| formula | symmetry | theory | calculated band gap [eV] | measured |
|---|---|---|---|---|
| AgAuS | P4122 | HSE | 2.75 | - |
| trigonal Li₅Ni₂H₁₃ | P3m1, No. 156 | r²SCAN | 1.75 | - |
| tetragonal Fe₂Ni₂Pt | P4/m, No. 83 | GGA-PBE | 0.00 | - |
| Mg(OH)Br | P63mc | GGA-PBE | 2.70 | - |
| tetragonal TlCu₃S₂ | P-42m, No. 111 | HSE | 2.10 | - |
| cubic NaCaAs | F-43m, No. 216 | r2SCAN+rVV10 | 2.09 | - |
| orthorhombic LiMnNbO₄ | Imma, No. 74 | r2SCAN+U | 1.92 | - |
| 1T-Nb2CS2 | P-3m1 | r2SCAN+rVV10 | 0.00 | Nb2CS2 (MXene): band gap 0 eV (a metal, no gap) |
| tetragonal Pb₃Pa₂O₈ | P4/mmm, No. 123 | r²SCAN | 1.92 | - |
| tetragonal PbHg₃Br₅ | I4/mmm, No. 139 | r2SCAN+rVV10 | 2.30 | - |
| scheelite lanthanum niobate | - | DD-r2SCANH with spin-orbit coupling | 6.71 | LaNbO4 (monoclinic fergusonite, C2/c): band gap 4.35 eV (powder, UV-vis diffuse reflectance) |
| rhombohedral Sc₃CNCl₂ | R3m, No. 160 | HSE | 1.18 | - |